Simulation summary

We ran r2SCAN meta-GGA on ordered Al0.8Ga0.2N [R-3m] and found that its mass per unit volume is 4.860 g/cc, its average distance from each atom to its closest neighbor is 2.031 Å, its cell length a is 2.881 Å, its c-axis length is 35.31 Å and its mean bond length between the Al site and its 6 nearest neighbours is 2.028 Å.
When RhPt [P4/mmm] is calculated with DFT-LDA, the theoretical E_gap is 0.0 eV.
When Cd2Gd2NiPtGe4 [C222] is calculated with HSE06 hybrid DFT, the magnetic moment per atom is 1.4 μB per atom.
We ran DFT (PBEsol) on AuAlS2 [I-42d] and found that its effective mass of electrons is 0.14 m₀.
We ran DFT-LDA on K2YRuO6 [Fm-3m] and found that its V/N is 13 Å^3/atom.
When zinc-blende MgTe (-0.8% isotropic strain within the (001) plane) is calculated with DFT (PBEsol), the V/N is 33 Å^3/atom. In the lab, unstrained MgTe (P63mc) shows a volume of 33.00 Å³/atom (diffraction).
When Pd4Al3 [Immm] is calculated with r2SCAN meta-GGA, the electronic DOS in a window of about ±0.2 eV centered on the Fermi energy is 0.339 states/eV per atom.
We ran HSE06 hybrid DFT on HfCoGe2 [P4/nmm] (+3% biaxial strain in the (110) plane) (remark: without LO-TO splitting) and found that its highest phonon wavenumber at q = 0 (without LO–TO splitting) is 320 cm-1.
We ran DFT (PBEsol) on MgSe [P42/mnm] (+2.25% shear strain between [001] and [110]) (remark: without LO-TO splitting) and found that its highest phonon wavenumber at q = 0 (without LO–TO splitting) is 310 cm-1.
When NaAg5Po2F2 [I4/mmm] is calculated with DFT-LDA, the V/N is 19 Å^3/atom.
We ran DFT (PBEsol) on Mn5Si [Cmmm] and found that its V/N is 11 Å^3/atom.
We ran vdW-DF3-opt1 on AuAg [P4/nmm] and found that its heat of formation is 0.0 eV per atom. In experiments on Ag0.5Au0.5 (alloy, Fm-3m), the formation enthalpy is -0.95 kcal/mol, or -0.0412 eV/atom (solid solution).
When Rb2AgNbO4 [I-4] is calculated with r2SCAN meta-GGA, the Γ-point frequency of the computational cell's topmost phonon branch is 803.3 cm-1.
We ran rev-vdW-DF2 on GaAsSiTe [P3m1] and found that its bulk elastic modulus is 31 GPa.
When SrNb2Ir2 [I4/mmm] is calculated with HSE06 hybrid DFT, the V/N is 21 Å^3/atom.
We ran BEEF-vdW on NbRu3Al2 [Cmmm] and found that its electronic DOS in a window of about ±0.2 eV centered on the Fermi energy is 0.352 states/eV per atom.